compound, space group, method, V/N [Å³ per atom], observed
antiperovskite SnBa3O, "Pm-3m, cubic", DFT-LDA, 30.3, volume 32.34 Å³/atom (diffraction)
RhCoLa6C8, "P-1, triclinic", MACE-MPA-0 (machine-learned potential), 17.4, -
Rh2HfLa, "P4/mmm, tetragonal", PET-MAD-S 1.6 (machine-learned potential), 19.6, -
ytterbium oxychloride, "C2/m, monoclinic", r²SCAN+D3(BJ), 18.0, -